* Rb₂GeClBr₅ (I4mm): HSE calculated band gap 2.1 eV
* rammelsbergite (nickel diarsenide), +2.25% isotropic strain within the (001) plane: r²SCAN lattice constant a 4.862 Å, lattice constant b 5.900 Å, lattice constant c 3.477 Å, density 6.944 g/cm³, mean distance to the nearest neighbour 2.388 Å, shortest distance from Ni to its first shell of neighbours 2.388 Å; vs measured: NiAs2 (Pnnm): a = 4.758, b = 5.795, c = 3.545 Å (powder, on the paper's own axes); unstrained NiAs2 (rammelsbergite, Pnnm): density 7.1 g/cm³ (specific gravity)
* AlSiO₃ (P-31m): GGA-PBEsol volume 11 Å³ per atom
* CuAgSbO₃ (Pc): HSE calculated smallest direct gap 2.560 eV